η-AuSn4 [Ccce], +3% uniaxial strain along [100] by MACE-MPA-0 (machine-learned potential) -> volume 26.4 Å³ per atom [measured: unstrained AuSn4 (Aea2): volume = 24.84 Å³/atom (diffraction)]
GeSi2 [P-3m1], +1.5% (0001) biaxial strain by WC -> volume 21.5 Å³ per atom